Simulation summary

Task: estimate the PET-OMat-S (machine-learned potential) result for FeIr4Ni4 (space group I4/mmm).
Answer: energy of formation -0.01 eV/atom

Experimentally, SiC (P3m1) has a volume of 10.33 Å³/atom (diffraction).
Task: estimate the r²SCAN result for 15R-silicon carbide.
Answer: volume 10.3 Å³/atom

In experiments on NiSb2O6 (tetragonal trirutile, P42/mnm), the band gap is 3.2 eV (powder, nanostructure, UV-vis absorption).
Q: What does PBEsol+SOC give for rosiaite-type NiSb2O6 (space group P-31m)?
A: The computed band gap is 0.71 eV.

Q: What does HSE give for tetragonal GaAl4Pt (space group P4/mmm, #123)?
A: The volume is 17.7 Å³/atom.

Task: estimate the GW (G0W0 from r²SCAN) result for monoclinic Sc3LaAs4Se4 (space group Pm, #6) (under biaxial strain of +2.25% in the (010) plane).
Answer: computed band gap 0.42 eV

Q: What does vdW-DF3-opt1 give for In3Al3P2As4 (space group P3m1) (+1.5% biaxial strain in the (0001) plane, other dimensions held)?
A: The computed smallest direct gap is 0.336 eV.

Experiment gives C28H16N2 (C2/c) at ambient pressure a volume of 10.38 Å³/atom (190 K, diffraction).
Task: estimate the vdW-DF3-opt2 result for monoclinic C28H16N2 (space group C2/c, #15) (at 4.5 gigapascals).
Answer: volume 8.2 Å³/atom

Q: What does r²SCAN give for trigonal Au2YbLiP2 (space group P-3m1, #164) (fixed LiYbCu2P2 cell)?
A: The elastic constant C33 is 184.5 GPa, the elastic constant C44 is 35.93 GPa, the Poisson's ratio (Hill average) is 0.409, the longitudinal speed of sound in a polycrystal is 4.205 km/s, the transverse speed of sound in a polycrystal is 1.650 km/s and the elastic Debye temperature is 227.1 K.

Q: What does r²SCAN give for Pb2Sn2MgS5 (space group R3m) (at 4 GPa)?
A: The density of states within about 0.2 eV of the Fermi level is 0.023 states/eV per atom.

Q: What does MS-PBEl give for orthorhombic C2N2Te3 (space group Pnma, #62) (remark: doubtful: it includes the strain energy of another functional's geometry)?
A: The energy of formation is 0.53 eV/atom.

In experiments on SnF4 (I4/mmm) at ambient pressure, the volume is 13.01 Å³/atom (diffraction).
Task: estimate the PET-OMat-S+D3(BJ) (machine-learned potential) result for monoclinic SnF4 (tin(IV) fluoride) (space group C2/c, #15) (at 2 gigapascals).
Answer: volume 11.5 Å³/atom

Task: estimate the GGA-PBEsol result for YbRuSe3 (space group Pnma) (remark: doubtful: the cells may be in different spin or electronic states, so their differences needn't come from the stated change).
Answer: density of states within about 0.4 eV of the Fermi level 2.071 states/eV per atom

Task: estimate the r²SCAN+SOC result for zinc blende ZnPo.
Answer: energy of formation -0.21 eV/atom

Q: What does PET-OMat-S (machine-learned potential) give for rhombohedral Co3VGe3Si (space group R3, #146)?
A: The energy of formation is -0.21 eV/atom.

When Cd2Ta2O7 (Fd-3m) is measured, the band gap is 3.35 eV.
Task: estimate the HSE result for Cd2Ta2O7 (space group C2/m).
Answer: computed band gap 4.78 eV

Task: estimate the r²SCAN+rVV10 result for Fe4CoNi15 (space group P4/mmm) (at 12 GPa).
Answer: density of states within about 0.4 eV of the Fermi level 0.706 states/eV per atom, spin polarisation near the Fermi level -60.41 % and largest spin moment on one atom 3.140 μB